Computed values

Formula	Space group	Case	Method	Remark	Computed direct gap Eg^dir [eV]	expt.
BaSm₂Ti₄O₁₂	Pm	-	B3LYP	4f levels left out	4.12	-
MgBr₂	P3̄m1	-	HSE06+D3	-	5.63	band gap = 8.2 eV
Hg₇InS₆Cl₅	P1̄	at the r2SCAN+rVV10 geometry	G0W0@r2SCAN	-	2.82	-
Nd4InSbS9	P43212	on the r2SCAN structure	LC-ωPBE	4f levels left out	7.92	-
BiSeI	Pnma	-	HSE06+D3	-	2.17	BiSeI (Pnma): smallest direct gap = 1.39 eV (film, room-temperature photoluminescence peak)
Ba₂HgS₅	Pnma	-	HSE06, corrected for spin-orbit coupling	-	2.71	-
defect chalcopyrite HgGa₂Se₄	I4̄	at the r2SCAN+rVV10 geometry	HLE17	-	1.55	smallest direct gap = 1.95 eV (thiogallate, 300 K, optical)
α-TeO2	P41212	on the r2SCAN structure	evGW0	-	4.81	smallest direct gap = 3.79 eV (alpha-TeO2 (paratellurite), powder, diffuse reflectance spectroscopy)
SrCrO4	P21/c	-	vdW-DF3-opt2	-	2.77	-
rock-salt RbCl	-	at the r2SCAN+rVV10 geometry	G0W0@r2SCAN, plus r2SCAN's shift by spin-orbit coupling	-	8.28	band gap = 8.2 eV (NaCl type)
carobbiite (KF)	-	using the r²SCAN-relaxed structure	CAM-B3LYP	-	11.39	band gap = 10.8 eV
α-FeP₄	P2₁/c	-	B3LYP	-	2.36	band gap = 0.32 eV (monoclinic, 300 K, thermal gap, twice the resistivity activation energy, resistivity vs temperature)
Na3VB6O13	P212121	-	r2SCAN+D3	-	3.82	-
CsTbCdSe3	Cmcm	on the r2SCAN+rVV10 structure	r2SCAN0	4f levels left out	4.08	band gap = 2.67 eV (single crystal, (010) face)
Bi12SiO20	I23	on the r2SCAN structure	DD-RSH-CAM with spin-orbit coupling	-	4.18	-
zinc-blende GaP	F-43m	on the r2SCAN structure	G0W0@r2SCAN, plus r2SCAN's shift by spin-orbit coupling	-	2.87	smallest direct gap = 2.9 eV (extrapolated to 0 K, photoconductivity)
chalcopyrite CdGeAs2	I-42d	on the r2SCAN+rVV10 structure	QSGW	-	0.66	band gap = 0.54 eV (298 K)
CaV₂O₆	C2/m	-	PBE0	it relaxed far from the starting structure	5.44	-
monoclinic NaSbS2	C2/c	-	BLYP	-	1.31	NaSbS2 (alloy, Fm-3m): smallest direct gap = 2.0 eV (film, optical absorption)
Tl₂Te	C2/c	-	DFT (PBE)	-	0.69	-
shcherbinaite (V₂O₅)	-	-	AM05	-	2.37	smallest direct gap = 2.3 eV (powder, diffuse reflectance)
perovskite TbScO₃	-	using the r²SCAN-relaxed structure	PBEsol-1/2	4f levels left out	6.71	TbScO3 (Pnma): optical gap = 5.61 eV (extrapolated as a direct edge, at an unstated temperature, by spectroscopic ellipsometry, on a film)
Zn₂Mo₃O₈	P6₃mc	geometry: r2SCAN+U	r2SCANh	-	2.68	smallest direct gap = 1.9 eV (single crystal, photoelectrochemical photocurrent spectrum)
chalcopyrite CdSiAs₂	-	using the r²SCAN-relaxed structure	HISS	-	1.82	band gap = 1.51 eV (chalcopyrite)